Computed values

formula  space group  system  experiment  method  remark  result
Pb$_2$ZrTiO$_6$ (lead zirconate titanate 50/50)  No. 25  -  -  SevenNet-0 (machine-learned potential)  -  frequency of the lowest Γ-point optical mode (negative values denote imaginary frequencies) 44.61 1/cm
zincblende aluminium antimonide  -  -  smallest direct gap 2.38 eV (sphalerite)  DFT-PBE  -  calculated direct band gap 1.522 eV
TiSSe  -  sheet, +1.2% biaxial strain in its plane  -  BLYP  -  strain-induced change in total energy 2.661 meV atom⁻¹; average in-plane stress (tensile positive) 0.943 N/m
Hf2Ti3CN4  R3m  -  -  DFT-PBE  -  average volume per atom 11 Å³ per atom
open-framework elemental silicon (Si24)  -  -  -  DFT-r2SCAN  doubtful: it includes the strain energy of another functional's geometry  structural energy difference relative to the I-43m form 2.04 meV atom⁻¹
wurtzite GaN  P63mc  +3.6% biaxial strain in the (0001) plane, other dimensions held  -  DFT-PBE  -  nearest-neighbor distance averaged over all atoms 1.999 angstrom; shortest Ga–neighbor distance in the first coordination shell 1.999 angstrom; largest Ga–ligand distance in the first coordination shell 2.024 angstrom
Sr$_2$BiTaO$_6$ (strontium bismuth tantalum oxide)  No. 25  -  -  DFT-PBEsol  -  calculated direct band gap 2.122 eV
YLuO$_3$ (yttrium lutetium oxide)  No. 194  -  -  r2SCAN+rVV10  -  calculated direct band gap 3.574 eV
InAl3O6  R-3  -  -  SevenNet-l3i5 (machine-learned potential)  without LO-TO splitting  highest Γ-point phonon frequency 703 1/cm
Re₄SSeTe₆  No. 156  -  -  DFT-PBEsol  doubtful: it includes the strain energy of another functional's geometry  formation energy 0.2 eV atom⁻¹
CdHgSeTe  R3m  +2% biaxial strain in the (0001) plane  -  HSE06+D3(BJ)  -  calculated E$_g$ 0.3 eV
Zn$_2$HfZrO$_6$ (zinc hafnium zirconium oxide)  No. 123  -  -  DFT-PBE  -  formation energy -1.9 eV atom⁻¹
ordered Nb$_{0.25}$Ta$_{0.75}$Si  No. 47  -  -  DFT (LDA)  doubtful: it includes the strain energy of another functional's geometry  formation energy -0.3 eV atom⁻¹
CoAgCu3  I4mm  -  -  PET-OMat-S (machine-learned potential)  -  frequency of the lowest Γ-point optical mode (negative values denote imaginary frequencies) 81.83 1/cm
BaSr3VO6  R-3c  -  -  PBE+U  -  formation energy -2.9 eV atom⁻¹
Ge5Si  P3m1  +2.25% biaxial strain in the (11-20) plane, other dimensions held  -  GFN1-xTB (tight binding)  -  frequency of the lowest Γ-point optical mode (negative values denote imaginary frequencies) 51.62 1/cm
Hg$_2$PI  No. 160  -  -  DFT-PBEsol  -  formation energy -0.1 eV atom⁻¹
Sc5In2GaN8  Cm  +1.5% uniaxial strain along [100]  -  DFT-PBEsol  -  average volume per atom 11 Å³ per atom
HfZrCl6  P312  at 3 GPa  -  PBE+D3(BJ)  -  average volume per atom 22 Å³ per atom
Mo4FeCoB4  P4/m  -1% biaxial strain in the (110) plane  -  DFT-PBE  -  density of states within about 0.2 eV of the Fermi energy 0.562 states/eV per atom; spin polarisation near the Fermi level -18.30 %; largest atomic spin magnetic moment 1.791 Bohr magnetons; strain-induced change in total energy 4.015 meV atom⁻¹; mean in-plane stress (negative in compression) -5.964 GPa
ZrMoN$_2$ (zirconium molybdenum nitride)  No. 164  -  -  DFT-PBE  doubtful: it includes the strain energy of another functional's geometry  formation energy -0.9 eV atom⁻¹
Zr$_2$As$_2$S  No. 194  -  -  PET-MAD-S 1.6 (machine-learned potential)  -  formation energy -1.1 eV atom⁻¹
K2CrF4  Fmmm  -  -  DFT-PBEsol  not the ground state  mass per unit volume 3.022 g/cm3; nearest-neighbor distance averaged over all atoms 2.182 angstrom; length of lattice vector a 5.993 angstrom; b lattice parameter 5.994 angstrom; unit-cell parameter c 12.62 angstrom; average distance from the Cr site to its 6 nearest neighbors 2.068 angstrom
Nb6AlBi  Pm-3  -  -  DFT-PBEsol  -  average volume per atom 18 Å³ per atom
Al₂LuO₆Y  P-3m1  -  -  DFT-PBE  -  total (electronic + ionic) dielectric constant 16
HgTe  P3221  -  HgTe (zinc blende, F-43m): highest zone-centre phonon 116 cm⁻¹ (film, 1.5 K, resonant Raman scattering)  DFT-r2SCAN  without LO-TO splitting  highest Γ-point phonon frequency 178 1/cm
intermetallic Li$_2$CdPb  No. 225  -  -  DFT-PBEsol  -  density of states within about 0.2 eV of the Fermi energy 0.325 states/eV per atom; average electron speed at the Fermi level 10.60 10⁵ m/s; G$_{Hill}$ 19.11 GPa; Young's modulus (Voigt–Reuss–Hill average) 48.99 GPa; second-order elastic constant C$_{11}$ 47.08 GPa; second-order elastic constant C$_{12}$ 32.63 GPa
Ag3Au3Pb2  R3m  -  -  PET-OMat-S (machine-learned potential)  -  average volume per atom 21 Å³ per atom
InGa$_2$AlSb$_4$ (indium gallium aluminum antimonide)  No. 1  P1-type order, 67% pairs of dissimilar atoms  -  DFT-r2SCAN  -  average volume per atom 31 Å³ per atom
SrCuSb  P63/mmc  +2% uniaxial strain along [0001], other dimensions held  -  PET-MAD-S 1.6 (machine-learned potential)  -  strain-induced change in total energy 2.246 meV atom⁻¹; σ$_{uniaxial}$ (tensile > 0) 1.511 GPa
AuAlTeSe  No. 25  pressurized to 6 GPa  -  PBEsol+D3(BJ)  -  average volume per atom 20 Å³ per atom
hcp lutecium  -  -  -  DFT-r2SCAN  doubtful: the pseudopotential, basis or grid may have caused an error  frequency of the lowest Γ-point optical mode (negative values denote imaginary frequencies) 72.62 1/cm